First-principles data

The (10-10) surface of Ta2NbN3 [P-62m] (13.5 Å film) was studied in DFT (PBE), where its work function equals 4.7 eV.
A (110) slab of Ca4ZnO5 [I4/m, no. 87] (film 21.1 angstroms in thickness) was studied in rigid-ion Morse (force field), where its surface energy equals 1.3 J/m2.
Pb substituting for In (next to 4 As and 2 P) in In3P2As [I4/mmm] (6.67% Pb) was studied in AM05, where its density of states within about 0.4 eV of the Fermi level equals 0.491 states/eV per atom.
A (100) slab of o-HfO2 [Pca21, no. 29] (film 5.2 angstroms in thickness) was studied in DFT (PBEsol), where its ionization potential equals 7.4 eV.
Experimentally, GaN (P63mc) has an electron affinity of 4.1 eV. A (110) slab of cubic GaN (film 11.3 angstroms in thickness) was studied in DFT-LDA, where its electron affinity equals 4.5 eV.
A neutral Fe vacancy in FePtNi6 [P4/mmm] (32-atom cell, from the pure elements) was studied in DFT (PBE), where its formation energy equals 1.8 eV.
A nanosheet of PtP2SnSe6 [C2, no. 5] (2L) was studied in r2SCAN meta-GGA, where its ionization potential equals 5.6 eV.
A (11-20) slab of MgCdS2 [R3m, no. 160] (film 4.1 angstroms in thickness) was studied in r2SCAN meta-GGA, where its surface energy equals 0.5 J/m2.
Within DFT (PBEsol), a (11-20) slab of SnGe3 [R3m, no. 160] (8.3 Å layer with hydrogen surface passivation) is found to have a distance between the film's outermost nuclei other than H of 6.417 Å and a shortest distance between two atoms other than H of 2.446 Å.
When CsPbI3 (Pnma) is measured, the formation enthalpy is -538.9 kJ/mol (solution calorimetry in DMSO). Within WC, black orthorhombic CsPbI3 (remark: doubtful: it includes the strain energy of another functional's geometry) is found to have a formation energy of -1.4 eV/atom.
Neutral antisite S on the Mo sublattice in a sheet of MoS2 (simulation box of 36 atoms) was studied in HSE06@PBE, where its calculated widest gap near the Fermi level equals 0.819 eV and its calculated gap between filled and empty levels equals 0.819 eV.
A (010) slab of ZrTiN [Cmmm, no. 65] (film 3.8 angstroms in thickness) was studied in DFT (PBE), where its surface energy equals 2.3 J/m2.
Within PBE+D3(BJ), a neutral N vacancy (site 1 of 6) in InGa3Al2N6 [P3m1] (36-atom cell, from the pure elements) (remark: doubtful: it includes the strain energy of another functional's geometry) is found to have a formation energy of 4.0 eV.
Within DFT (PBE), orthorhombic LaTiO3 [Pnma, no. 62] (remark: doubtful: it includes the strain energy of another functional's geometry) is found to have a formation energy of -3.3 eV/atom.
Within DFT (PBE), the (010) surface of Ni2GeSi [Pmc21] (11.5 Å film) is found to have a work function of 4.4 eV.
Ba3Sc2S6 [Fmmm, no. 69] was studied in DFT (PBEsol), where its lattice constant a equals 6.916 Å, its lattice constant b equals 6.922 Å and its lattice constant c equals 24.64 Å.
A (100) slab of WMo3 [C2/m, no. 12] (film 13.3 angstroms in thickness) was studied in DFT (PBEsol), where its calculated band gap equals 0.0 eV.
A (11-20) slab of MgInAlO4 [R3m, no. 160] (film 6.6 angstroms in thickness) was studied in DFT (PBEsol), where its electron affinity equals 4.0 eV.
A nanosheet of PbBr2 was studied in DFT-LDA, where its electron affinity equals 4.5 eV.
Within WC, half-Heusler LiCdAs [F-43m] is found to have a calculated band gap of 0.0 eV.
NbW3Se7S [Pm, no. 6] was studied in r2SCAN+D3(BJ), where its density of states within about 0.4 eV of the Fermi level equals 0.352 states/eV per atom.
The (100) surface of PtGe2 [Pnnm] (14.4 Å film) was studied in PET-OMAD-S (machine-learned potential), where its surface energy equals 1.6 J/m2.
P substituting for S in a sheet of ZrSSe (1 in 12) was studied in r2SCAN meta-GGA, where its lattice constant a equals 3.737 Å, its height between the outermost atoms equals 3.110 Å, its mean distance from the doped site to its 3 nearest neighbours equals 2.537 Å and its change in area per atom equals -0.661 %.
Within DFT-LDA, a nanosheet of TaS2 [R-3m, no. 166] (4L) (remark: doubtful: the differences between the cells may be largely numerical noise or rounding) is found to have a density of states within about 0.2 eV of the Fermi level of 0.491 states/eV per atom.
Within DFT (PBE), a slab model of the (10-10) surface of NbN (thickness ≈ 8 Å) is found to have a work function of 3.6 eV.
A nanosheet of 3R-MoSe2 (3L) was studied in optB88-vdW, where its cleavage energy equals 0.4 J/m2.
A (010) slab of Tl3AsSe2S [Cm, no. 8] (film 14.4 angstroms in thickness) was studied in r2SCAN meta-GGA, where its electron affinity equals 3.4 eV.
The (001) surface of alpha-Sr2VO4 [I4/mmm] (18.8 Å film) was studied in DFT (PBEsol), where its magnetic moment equals 0.1 μB/atom.
Within SevenNet-0 (machine-learned potential), the (010) surface of In3GaAlP5 [Imm2] (6.0 Å film) is found to have a surface energy of 0.6 J/m2.
A (11-20) slab of Al3NP2 [P3m1, no. 156] (film 7.2 angstroms in thickness) was studied in DFT (PBEsol), where its ionization potential equals 5.5 eV.
When BaCo2As2 (I4/mmm) is measured, a = 3.957, c = 12.67 Å (ThCr2Si2-type body-centred tetragonal, diffraction). Within DFT (PBEsol), BaCo2As2 [I4/mmm] is found to have a lattice constant a of 3.828 Å, a lattice constant c of 12.82 Å, a density of 7.159 g/cm³, a mean distance to the nearest neighbour of 2.507 Å and a shortest distance between two atoms of 2.304 Å.
A nanosheet of InGaSe2 [P-3m1, no. 164] (1-layer-thick film) was studied in PBEsol+D3(BJ), where its calculated band gap equals 1.6 eV.